With PBEsol, we obtain for the point defect Cd_Al in AlIn₂N₃ (space group P3m1, #156) (1/4 substitution) (remark: doubtful) a total spin moment m_s of the cell of 0.422 μB and a largest on-site spin moment of 0.054 μB.
Calculations on Au substituting for Pt in half-Heusler ScPtSb (space group F-43m) (1 in 8) with PBEsol (remark: doubtful) yield a total spin moment m_s of the cell of 0.227 μB and a largest on-site spin moment of 0.010 μB.
With vdW-DF-cx, we obtain for a sheet of Ge2TeSe an EA of 3.51 eV.
With PBE, we obtain for a neutral N vacancy (site 2 of 3) in YSc4N5 (space group Immm) (30-atom cell, from the pure elements) a formation energy of 3.24 eV.
With WC, we obtain for the (110) surface of 3C-SiC (space group F-43m) (7.7 Å film, hydrogen-capped) an EA of 3.17 eV.
With TPSS, we obtain for Al₂InNP₂ (space group Pm, #6) (remark: doubtful: the gap is so narrow that the bands may be inverted) an electron band mass of 0.15 m0.
Calculations on a neutral Te vacancy in tetragonal FeTe (space group P4/nmm) (32-atom cell) with LDA yield a near-Fermi-level density of states (DOS, window half-width ≈ 0.4 eV) of 0.734 states/eV per atom, a spin polarization P close to the Fermi level of 11.11 %, a total spin moment m_s of the cell of 37.39 μB and a largest on-site spin moment of 2.526 μB.
Calculations on Ge₂Pd₃Pt₃Si (space group Pm, #6) with PBEsol yield a heat of formation of -0.58 eV per atom.
With r2SCAN, we obtain for CaCu₂O₃ (space group Pmmn, #59) a computed E_gap of 0.00 eV.
With PBEsol, we obtain for BiTaNbGe2Sb (space group Imm2) a near-Fermi-level density of states (DOS, window half-width ≈ 0.4 eV) of 0.305 states/eV per atom and an energy of mixing ΔE_mix (reference states: BiNb₂Ge₂Sb and BiTa₂Ge₂Sb, both in space group P4mm) of -1.323 meV atom⁻¹.
Calculations on Sc3TiN4 (space group Pm-3m) with PBEsol yield a unit cell dimension a of 4.392 angstrom.
With PBEsol, we obtain for Br₃Cs₂I₃S (space group R3m, #160) (remark: doubtful) a static k value of 12.6.
Calculations on GeSe2 (space group Fdd2) with PBE yield a cell volume per atom of 34.2 Å³/atom.
With PBEsol, we obtain for O₄SiZr (space group P2, #3) a cell volume per atom of 15.7 Å³/atom. When O4SiZr (I41/amd) is measured, the volume is 10.86 Å³/atom (diffraction).
With LDA, we obtain for a neutral Te-on-Se antisite in PtSeTe (space group P3m1) (27-atom cell) (remark: doubtful) a near-Fermi-level density of states (DOS, window half-width ≈ 0.4 eV) of 0.340 states/eV per atom.
Calculations on a freestanding sheet of Bi₂GeI₂ (space group R3̄m, #166) (2-layer-thick film) with PBE+D3(BJ) yield an average nearest-neighbor distance of 3.059 angstrom, a thickness d from the bottommost to the topmost atom of 17.84 angstrom and an average spacing between neighboring layers of 10.51 angstrom.